Task: estimate the r2SCAN+rVV10 result for FeB-type LaSi [Pnma].
Answer: volume per atom 25.6 Å³ per atom
In the lab, LaSi (Pnma) shows a volume of 25.16 Å³/atom (diffraction).

Task: estimate the r²SCAN result for the (0001) surface of PbBi2S4 [R-3m].
Answer: γ_surf 0.03 J m⁻²

Task: estimate the r2SCAN+U+rVV10 result for triclinic Cu4O4N(001) surface [P-1, no. 2].
Answer: IP 5.17 eV

Q: What does r²SCAN give for monoclinic LiCuGa2O4 [Pc, no. 7]?
A: The net spin moment is 0.00 μ_B/atom.

Q: What does r²SCAN give for tetragonal Nb3CN4 [P42/n, no. 86] (remark: the magnetic order is undecided)?
A: The net spin moment is 0.11 μ_B/atom.

Q: What does r2SCAN+rVV10 give for RaCaTi2O6 [Pm-3m]?
A: The mass density is 6.19 g/cm3, the formation energy with respect to competing phases is 57 meV per atom and the crystal binding energy relative to isolated atoms is 6.47 eV/atom.

Task: estimate the r²SCAN result for the (0001) surface of MnPd3 [P63/mmc].
Answer: vacuum work function 4.77 eV

Q: What does the study of a defect (r2SCAN+rVV10, along one configuration coordinate) give for In on Sn's site in SnIrBr5 [P21] (remark: relaxed again to a volume 8% smaller than its try's)?
A: The room-temperature linewidth of the acceptor emission band is 0.19 eV.

Q: What does r²SCAN give for monoclinic BaCu2O4 [P2/m, no. 10]?
A: The net spin moment is 0.00 μ_B/atom.

Task: estimate the HSE06 result for orthorhombic Ba2CrS4 [Pnma, no. 62].
Answer: calculated Eg 1.50 eV

Task: estimate the r2SCAN+rVV10 result for rhombohedral BaYbS2 [R-3m, no. 166].
Answer: modulus of rigidity (G) 37 GPa and modulus of elasticity 92 GPa

Task: estimate the r²SCAN result for rhombohedral LaIr3B [R3m, no. 160].
Answer: volume per atom 15.8 Å³ per atom

Q: What does an estimate of Ce³⁺'s light (r2SCAN+U ΔSCF and a learned potential's force constants) give for cubic Gd2O3 [Ia-3, no. 206]?
A: The predicted Stokes shift ΔS of the Ce³⁺ activator is 0.52 eV and the estimated FWHM of each of the two Ce³⁺ emission bands at room temperature is 311 meV.

Q: What does r²SCAN give for monoclinic Hf8C3N4(20-1) surface [C2/m, no. 12]?
A: The γ_surf is 1.87 J m⁻².

Task: estimate the PBEsol result for monoclinic CaRh5In4 [C2/m, no. 12].
Answer: B0 152 GPa

Task: estimate the r²SCAN result for the (001) surface of Zr2TaSi [P42/n].
Answer: vacuum work function 3.83 eV

Task: estimate the r²SCAN result for hexagonal CaPd6Bi [P-6m2, no. 187].
Answer: mass density 10.72 g/cm3, formation energy with respect to competing phases 42 meV per atom, crystal binding energy relative to isolated atoms 4.00 eV/atom and DOS(EF) 0.48 per eV per atom

Q: What does r²SCAN give for orthorhombic LaVC2 [Pnma, no. 62]?
A: The net spin moment is 0.00 μ_B/atom.

Q: What does RPBE give for orthorhombic ScSi(021) surface [Cmcm, no. 63]?
A: The H adsorption energy (RPBE) is -0.09 eV.

Q: What does r²SCAN give for a dilute Cu impurity in monoclinic Ti6N5 [C2/m, no. 12]?
A: The copper heat of solution is 2.71 eV, the Cu dissolution enthalpy under solute-saturated conditions is 2.71 eV, the ΔV per Cu atom is 0.9 Å^3 and the solution enthalpy difference (at saturation minus from the element) is 0.00 eV.

Task: estimate the r²SCAN result for WSi2P4 [R3m].
Answer: mass density 4.52 g/cm3 and crystal binding energy relative to isolated atoms 4.72 eV/atom

Task: estimate the r2SCAN+U+rVV10 result for orthorhombic Cu3ScO6(021) surface [Cmmm, no. 65].
Answer: IP 6.42 eV

Task: estimate the HSE06 result for rhombohedral AlIrCl6 [R3, no. 146].
Answer: calculated Eg 3.85 eV

Q: What does r2SCAN+rVV10 give for thortveitite-type Y2Si2O7?
A: The volume per atom is 12.9 Å³ per atom.
When it is measured, the volume is 12.91 Å³/atom (100 K, diffraction).

Task: estimate the r²SCAN result for hexagonal Y2In4O9 [P63cm, no. 185].
Answer: enthalpy of formation -2.48 eV/atom

Q: What does r²SCAN give for a neutral missing O atom in tetragonal Pb2ZrTiO6 [P4mm, no. 99]?
A: The vacancy-induced change in total magnetic moment is 0.00 Bohr magnetons.

Task: estimate the r2SCAN+rVV10 result for orthorhombic CsMgScS3 [Cmcm, no. 63].
Answer: volume per atom 25.8 Å³ per atom

Task: estimate the r²SCAN result for tetragonal GaN [P42/mnm, no. 136].
Answer: enthalpy of formation -0.60 eV/atom
Experimentally, GaN (P63mc) has a formation enthalpy of -130 kJ/mol (a quantity whose measured values have been debated).

Q: What does r²SCAN give for triclinic VSbO5 [P-1, no. 2]?
A: The mass density is 4.18 g/cm3 and the crystal binding energy relative to isolated atoms is 5.04 eV/atom.

Q: What does r²SCAN give for monoclinic Tl2OsO5 [P21/c, no. 14]?
A: The mass density is 8.08 g/cm3 and the crystal binding energy relative to isolated atoms is 4.29 eV/atom.

Task: estimate the r²SCAN result for Be2Si [Fm-3m].
Answer: net spin moment 0.00 μ_B/atom

Task: estimate the r²SCAN result for monoclinic TbOs2P(110) surface [P21/c, no. 14].
Answer: vacuum work function 3.07 eV